Computed values

Formula	Space group	Case	Functional	Remark	Result	experiment
PdNiIn3(11-20) surface	P3m1	6.7 Å film	DFT (PBE)	-	work function 4.1 eV	-
ZrTiS4	P-3m1	neutral Ti vacancy, 24-atom cell	PBE+D3(BJ)	doubtful: the moment doesn't fit the electron count, so bands are partly filled on this k-mesh	net spin moment of the cell 1.001 μB; largest spin moment on one atom 0.117 μB	-
WMoS2Se2	P3m1	under -1.5% of biaxial strain in the (0001) plane	DFT (PBE)	-	computed widest gap near the Fermi level 0.980 eV; computed gap between filled and empty levels 0.980 eV	WMoS2Se2 (alloy, P63/mmc): optical gap = 1.74 eV (nanostructure, UV-Vis absorbance)
Au2PbPSb	Amm2	-	DFT (PBE)	-	density of states within about 0.4 eV of the Fermi level 0.361 states/eV per atom	-
beta-ditantalum nitride	-	-	DFT (PBEsol)	-	density of states within about 0.4 eV of the Fermi level 0.360 states/eV per atom; shear modulus (Hill average) 157.1 GPa; Young's modulus (Hill average) 402.0 GPa; elastic constant C11 500.7 GPa; elastic constant C12 186.5 GPa; elastic constant C13 216.1 GPa	Ta2N (P63/mmc): Young's modulus = 350 GPa (as-sputtered, less dense than annealed film, on sapphire, nanoindentation)
LaOI (lanthanum oxyiodide)	P4/nmm	-	r2SCAN+D3(BJ)	-	volume 26 Å³/atom	volume = 26.12 Å³/atom (diffraction)
MnP-type NiSi	Pnma	(001) surface, 14.1 Å film	DFT-LDA	-	work function 4.7 eV	NiSi (Pnma): work function = 4.84 eV (approximate value)
VTiGe2(100) surface	Immm	7.1 Å film	DFT (PBEsol)	doubtful: it includes the strain energy of another functional's geometry	surface energy 2.0 J/m2	-
Sc2CSe	R3m	-	DFT (PBE)	-	lattice constant a 3.787 Å; lattice constant c 20.62 Å; density 3.519 g/cm³; mean distance to the nearest neighbour 2.252 Å; shortest distance between two atoms 2.068 Å	-
monoclinic gallium oxide(100) surface	-	11.9 Å film	PBE+D3	-	electron affinity 4.8 eV	electron affinity = 4 eV (single crystal, (100) face, photoemission spectroscopy)
TiPt	-	(100)-oriented film, about 9 Å thick, with Au for the outermost Pt	DFT (PBEsol)	-	density of states within about 0.2 eV of the Fermi level 1.248 states/eV per atom	-
SnGe3Si2N8	Pm	-	PBEsol0	-	computed widest gap near the Fermi level 4.378 eV; computed gap between filled and empty levels 4.378 eV	-